Calculated properties

According to r2SCAN+SOC, Ir_{Ru} in Rh2RuTa (space group #123) (1/8 substitution) has an electronic DOS in a window of about ±0.4 eV centered on the Fermi energy of 0.700 states/eV per atom.
At the PBEsol level, the (311) iridium surface (13.9 Å thick film) shows an electronic DOS in a window of about ±0.2 eV centered on the Fermi energy of 1.116 states/eV per atom.
According to r2SCAN+SOC, the (11-20) AlHf4C2Se surface (space group #187) (8.3 Å thick film) has an E_vac − EF of 3.42 eV.
According to WC, Ar_{i}^0 in BiIrSc (space group #216) (supercell of 24 atoms) has an electronic DOS in a window of about ±0.4 eV centered on the Fermi energy of 0.744 states/eV per atom.
At the r2SCAN level, the (100) Al4InAs3Sb2 surface (space group #5) (18.8 Å thick film) shows a surface energy σ of 1.22 J m-2.
At the HSE06 level, a neutral Pt vacancy (9-fold site) in Pt2GeSi2 (space group P-1) (30-atom cell) shows an electronic DOS in a window of about ±0.4 eV centered on the Fermi energy of 0.276 states/eV per atom.
At the r2SCAN level, the (100) NiCo2Rh surface (space group #139) (7.1 Å thick film) shows a surface energy σ of 2.32 J m-2.
According to HSE03, P substituting for S in BaIn2S2Se2 (space group Cccm) (1 in 8) has a theoretical energy of the lowest unoccupied state relative to the highest occupied state of 1.184 eV, a total spin magnetic moment of the cell of 1 Bohr magnetons and a maximum site-projected spin moment of 0.518 Bohr magnetons.
At the LDA level, As substituting for O (5-fold site) in BaAl2O4 (space group P6322) (12.5% As) shows a theoretical maximum bandgap in the neighbourhood of the Fermi energy of 2.322 eV and a theoretical energy of the lowest unoccupied state relative to the highest occupied state of 0.024 eV. As measured, BaAl2O4 (P63) has an optical gap of 6.5 eV (roughly, at 10 K, by ultraviolet excitation spectroscopy, on a powder).
At the r2SCAN level, AgPd2Cr (space group #123) shows a bulk modulus B of 141 GPa.
At the AM05 level, P_{i}^0 in Pt6Sr2BP (space group #166) (supercell of 30 atoms) shows an electronic DOS in a window of about ±0.4 eV centered on the Fermi energy of 0.384 states/eV per atom.
According to r2SCAN, Al3Pd2U (space group #191) (remark: not the ground state) has an electronic DOS in a window of about ±0.4 eV centered on the Fermi energy of 0.605 states/eV per atom, a spin polarisation near the Fermi level of 37.61 % and a maximum site-projected spin moment of 2.421 Bohr magnetons. Experiment gives Al3Pd2U (P6/mmm) an ordered moment of 0.85 μB (hexagonal, for U).